ordered In0.25Sc0.25Al0.5N [#156], pressurized to 6 GPa by PBE → change in volume -3.546 %
rock-salt CeSb, ε_biax = +2% in the (001) plane by PBE → mean Fermi velocity 0.611 10⁵ m/s, largest spin moment on one atom 0.721 μB [experimental value: unstrained CeSb (magnetically ordered phases, Fm-3m): ordered moment 2 μB (for Ce, quoted from earlier experiments)]
Nb6C5N [#12] by optB88-vdW → density of states within about 0.4 eV of the Fermi level 0.352 states/eV per atom
LaNbO4 [#115] by PET-OMat-S (machine-learned potential) → volume 12.9 Å³ per atom [experimental value: LaNbO4 (C2/c): volume 13.95 Å³/atom (diffraction)]
LaAuTi2O6 [#123] by r2SCAN+D3(BJ) → energy of formation -2.87 eV per atom
BaPbN2C2S2Cl2 [#6], uniaxially strained by -2.4% along [010] by WC → energy relative to the unstrained cell 1.107 meV/atom, uniaxial stress, positive in tension -0.677 GPa
Nb2MnSi6 [#21], ε_biax = +3% in the (001) plane by PBE → longest distance from Nb to its first shell of neighbours 2.809 Å, strain normal to the (001) plane -1.392 %
PbSb [P-6m2] by PBEsol → density of states within about 0.2 eV of the Fermi level 0.550 states/eV per atom
Ni2Cu5 [#12], ε_biax = -1% in the (001) plane by PET-OMat-S (machine-learned potential) → energy relative to the unstrained cell 1.595 meV/atom, mean in-plane stress, positive in tension -2.294 GPa
SnTiO2Se [Pmm2] by LDA → lattice constant b 5.033 Å, mean distance from the Se site to its 4 nearest neighbours 2.624 Å
ordered NbMoSe2.5Te1.5 [#6] by SevenNet-0 (machine-learned potential) (remark: doubtful: it includes the strain energy of another functional's geometry) → energy of formation -0.64 eV per atom
wurtzite AlN [#186] by PBEsol → elastic Debye temperature 917.3 K [experimental value: Debye temperature 950 K]
Ba2SnRuO6 [#225] by PBE → density 7.020 g/cm³, mean distance to the nearest neighbour 2.212 Å, lattice constant a 8.236 Å, mean distance from the Sn site to its 6 nearest neighbours 2.089 Å
HfTi5N6 [C2/m], -1.6% uniaxial strain along [100] by MACE-MPA-0 (machine-learned potential) → volume 9.9 Å³ per atom
SnGeSeTe, sheet by HSE06@PBE → calculated band gap 0.93 eV
GaAl2As3 [#44], uniaxially strained by -1.2% along [100] by PBEsol → volume 22.9 Å³ per atom
AuAg3 [Pmmn], +2.4% uniaxial strain along [010], other dimensions held by PBEsol → mean distance to the nearest neighbour 2.845 Å, shortest distance from Ag to its first shell of neighbours 2.845 Å, longest distance from Ag to its first shell of neighbours 2.937 Å
PbSiGe2 [#156] by LDA → density of states within about 0.2 eV of the Fermi level 0.132 states/eV per atom
Co3Ag [#47], ε_biax = +1.5% in the (001) plane by PBEsol → volume 12.2 Å³ per atom
ordered Sc0.2Ga0.4Al0.4N [#8] by WC (remark: doubtful: it includes the strain energy of another functional's geometry) → energy relative to the C2/m order -2.869 meV/atom
Mn2FePt9 [#123] by PBE → density of states within about 0.4 eV of the Fermi level 0.796 states/eV per atom, spin polarisation near the Fermi level 4.26 %, largest spin moment on one atom 3.832 μB
MoS3, ultrathin sheet by PBE+U → electron affinity 5.55 eV
HfTa2 [Fd-3m] by AM05 → density of states within about 0.2 eV of the Fermi level 2.109 states/eV per atom
InGa2AlS6 [Cm] by PBE → volume 20.9 Å³ per atom
FeB-type HfSi, uniaxially strained by -1% along [100] by LDA → calculated band gap 0.00 eV
ordered SrHf0.5Zr0.5O3 [#225], pressurized to 5 GPa by PBEsol → bulk modulus 191 GPa
Na6O2BrI [P4/mmm] by PBE → volume 20.4 Å³ per atom
ordered Hf0.5Zr0.5N [#123], +3% equibiaxial strain in (001), other strain components zero by PBEsol → mean distance to the nearest neighbour 2.265 Å, shortest distance from N to its first shell of neighbours 2.265 Å, longest distance from N to its first shell of neighbours 2.330 Å
TiGeO4 [#14] by PBE → lowest optical phonon at the zone centre (negative if imaginary) -30.72 cm⁻¹, mean electronic relative permittivity 6.262, long-wavelength refractive index (mean over directions) 2.502
Hf3ZrO8 [P-4m2], +2% biaxial strain in the (110) plane by PBE → energy relative to the unstrained cell 9.478 meV/atom, mean in-plane stress, positive in tension 6.734 GPa
TaNbC2 [P-6m2], +1.2% biaxial strain in the (10-10) plane by PET-OMAD-S (machine-learned potential) → energy relative to the unstrained cell 6.025 meV/atom, mean in-plane stress, positive in tension 7.066 GPa
ordered NaGa0.5Al0.5O2 [#12] by HSE06@PBE → calculated smallest direct gap 5.784 eV